Computed values

TlPb2S2F in I4/mmm was studied in rev-vdW-DF2, where its mean atomic volume equals 25.4 Å3/atom.
Within DFT (r2SCAN), MoSi2-type AlAu₂ in I4/mmm is found to have a mean atomic volume of 16.4 Å3/atom.
ZnNaSb in P6₃mc was studied in r2SCAN+rVV10, where its mean atomic volume equals 22.1 Å3/atom. When ZnNaSb (P4/nmm) is measured, the volume is 24.61 Å³/atom (diffraction).
Within DFT (r2SCAN), Rh₂MgO₄ in P2/m is found to have a mean atomic volume of 10.8 Å3/atom. Experiment gives Rh2MgO4 (Fd-3m) a volume of 11.08 Å³/atom (diffraction).
VTl₂CsO₄ in I4̄2m was studied in r2SCAN+rVV10, where its mean atomic volume equals 20.3 Å3/atom.
Within DFT (r2SCAN), RhCa₂Sr in Cmcm is found to have a mean atomic volume of 32.1 Å3/atom.
Within DFT (PBEsol), Cu₂Ca₅H₁₄ in I4/mmm is found to have a mean atomic volume of 9.6 Å3/atom.
Within r2SCAN+rVV10, Bi₂PbO₆ in P3̄1m is found to have a mean atomic volume of 15.8 Å3/atom.
NaSb in P2₁/c was studied in DFT (r2SCAN), where its mean atomic volume equals 29.8 Å3/atom. In experiments on it, the volume is 29.80 Å³/atom (diffraction).
Within hybrid DFT (HSE06), Th3P4-type Th₃As₄ is found to have a mean atomic volume of 24.8 Å3/atom.
TiO(C4O4) in P1 was studied in r2SCAN+rVV10, where its mean atomic volume equals 11.3 Å3/atom.
Within r2SCAN+rVV10, SbAsTe2I2 in P3m1 is found to have a mean atomic volume of 34.0 Å3/atom.
(HF)4(ClF) in Cm was studied in r2SCAN+D4, where its mean atomic volume equals 11.6 Å3/atom.
Within r2SCAN+rVV10, KSbAs in C2/m is found to have a mean atomic volume of 32.4 Å3/atom.
Within r2SCAN+rVV10, AuAgBaSe₂ in I4̄m2 is found to have a mean atomic volume of 24.3 Å3/atom.
AgTlTe in P4/nmm was studied in DFT (r2SCAN), where its mean atomic volume equals 29.7 Å3/atom. As measured, AgTlTe (Pnma) has a volume of 27.63 Å³/atom (diffraction).
ZnWO₄·H₂O in P1̄ was studied in DFT (PBEsol), where its mean atomic volume equals 11.7 Å3/atom.
Within DFT (PBE), Bi₅Hg₂Li₅ in P4mm is found to have a mean atomic volume of 24.5 Å3/atom.
Within r2SCAN+rVV10, Zn2GeSiAs4 in C2 is found to have a mean atomic volume of 21.7 Å3/atom.
CuS₂ in R3̄m was studied in r2SCAN+rVV10, where its mean atomic volume equals 16.9 Å3/atom. When CuS2 (P21) is measured, the volume is 15.46 Å³/atom (293 K, diffraction).
Hf3B2N2 in R3m was studied in DFT (r2SCAN), where its mean atomic volume equals 11.0 Å3/atom.
Within hybrid DFT (HSE06), Zn₂CaO₃ in Pmn2₁ is found to have a mean atomic volume of 12.8 Å3/atom.
Within r2SCAN+rVV10, YbBr₂ in Pnnm is found to have a mean atomic volume of 31.7 Å3/atom. Measurements on it find a volume of 33.46 Å³/atom (diffraction).
Re3BeAlSi4 in Cm was studied in DFT (r2SCAN), where its mean atomic volume equals 12.7 Å3/atom.
Within r2SCAN+rVV10, SnBeF₄ in Pbcn is found to have a mean atomic volume of 12.6 Å3/atom.
Within DFT (r2SCAN), KTeF₅ in Pbcm is found to have a mean atomic volume of 17.3 Å3/atom. When it is measured, the volume is 17.39 Å³/atom (diffraction).
SnNaP in P6₃mc was studied in rev-vdW-DF2, where its mean atomic volume equals 25.6 Å3/atom.
BiHg₂Li₅ in P4/mmm was studied in r2SCAN+rVV10, where its mean atomic volume equals 18.4 Å3/atom.
Within DFT (r2SCAN), Ni₃Si₇ in Im3̄m is found to have a mean atomic volume of 13.0 Å3/atom.
Within r2SCAN+D3, TaAs2S2 in R3m is found to have a mean atomic volume of 21.1 Å3/atom.
AcI3 in P63/m was studied in r2SCAN+rVV10, where its mean atomic volume equals 41.8 Å3/atom.
Within hybrid DFT (HSE06), CoP₃ skutterudite is found to have a mean atomic volume of 14.0 Å3/atom. In the lab, it shows a volume of 14.33 Å³/atom (diffraction).